Calculated properties

At the HSE level, Si2N2O in Cmc21 (-1% uniaxial strain along [001]) shows a calculated bandgap of 6.63 eV. At the PBE0 level, ordered GaP0.75As0.25 in #38 shows a calculated bandgap of 2.74 eV. Experimentally, GaP0.75As0.25 (alloy, F-43m) has a band gap of 2.12 eV (300 K, indirect, single-crystal epitaxial film, optical measurement). According to HSE03, CuSeO3 in #2 (under 8 GPa pressure) (remark: not the ground state) has a calculated bandgap of 2.56 eV. Experiment gives CuSeO3 (phase not stated) at ambient pressure a band gap of 3.9 eV. At the evGW0@r2SCAN level, Cs2KCuF6 in #225 (-1.6% isotropic strain within the (111) plane) shows a calculated bandgap of 6.38 eV. According to HSE, Na3Sr3AsSb2 in #189 (constrained to the Na3Ba3AsSb2 lattice) has a calculated bandgap of 1.25 eV. According to WC, ordered Zr0.25Ti0.25Hf0.5O2 in #71 has a calculated bandgap of 2.54 eV. At the HSE level, TiTaCr4 in #216 (+1% isotropic strain within the (110) plane) shows a calculated bandgap of 0.00 eV. At the HSE12 level, ordered PbS0.2Te0.8 in #12 shows a calculated bandgap of 1.24 eV. According to DFT-LDA, CuAu-I Ga0.5Al0.5As (under 3 GPa pressure) has a calculated bandgap of 1.05 eV. According to r²SCAN, ZnAgSb in #129 has a calculated bandgap of 0.00 eV. At the GGA-PBEsol level, SrPbTi2O6 in Pmm2 (on the lattice of CaPbTi2O6) shows a calculated bandgap of 2.23 eV. Experiment gives Pb0.5Sr0.5TiO3 (alloy) an optical gap of 3.55 eV (film). According to r2SCAN+rVV10, Co4PtNi in #191 (under 3 GPa pressure) has a calculated bandgap of 0.00 eV. At the TM level, In7P2As3Sb2 in #160 ([1-100] axis strained uniaxially by -2.25%) shows a calculated bandgap of 0.00 eV. According to HSE, WCuAl in Imma (on the lattice of TaCuAl) has a calculated bandgap of 0.00 eV. At the vdW-DF3-opt2 level, zinc-blende SiGe in F-43m (+3% shear strain between [001] and [110]) shows a calculated bandgap of 0.39 eV. In experiments on Si0.5Ge0.5 (alloy, amorphous), the optical gap is 1.45 eV (film, hydrogenated a-Si,Ge:H, about 50 at.% Ge, glow discharge, Tauc plot). According to optB88-vdW, cubic SrCl2 has a calculated bandgap of 5.13 eV. In the lab, it shows a band gap of 7.5 eV (Cl K and L2). At the HSE12s+SOC level, YCoAl5 in #123 (constrained to the ScCoAl5 lattice) shows a calculated bandgap of 0.00 eV. According to DFT-LDA, Ti3Zn2Ga in #65 has a calculated bandgap of 0.00 eV. According to optB86b-vdW, RaS2 in C2/c has a calculated bandgap of 1.79 eV. According to PBE0, Fr2MoCuI6 in #225 (under 1.5 GPa pressure) (remark: not the ground state; doubtful: the step to a band edge, which was taken from another method's bands, may not hold here) has a calculated bandgap of 1.98 eV. According to GGA-PBEsol, ordered Sn0.5Ge2.5N4 in #216 (+0.8% isotropic strain within the (001) plane) has a calculated bandgap of 1.58 eV. At the HSE level, NaAsTi2O6 in #12 shows a calculated bandgap of 3.16 eV. At the GGA-PBEsol level, Ag2PtCuAl2 in #5 shows a calculated bandgap of 0.00 eV. At the r²SCAN level, NiAlGe in #216 ([110] axis strained uniaxially by +0.8%) shows a calculated bandgap of 0.00 eV.